Computed values

| compound | symmetry | method | remark | B_0 [GPa] | lab value |
|---|---|---|---|---|---|
| β-CdH2O2 | - | PBE+D3(BJ) | - | 48 | bulk modulus = 37.6 GPa (powder, 300 K, X-ray diffraction in a diamond anvil cell) |
| TiSiC2 | P3m1, no. 156 | DFT-PBEsol | - | 180 | - |
| VZr2N3 | P-3m1, no. 164 | DFT-PBEsol | doubtful | 281 | - |
| Ag2CuIn | P-6m2 | DFT-PBEsol | - | 98 | - |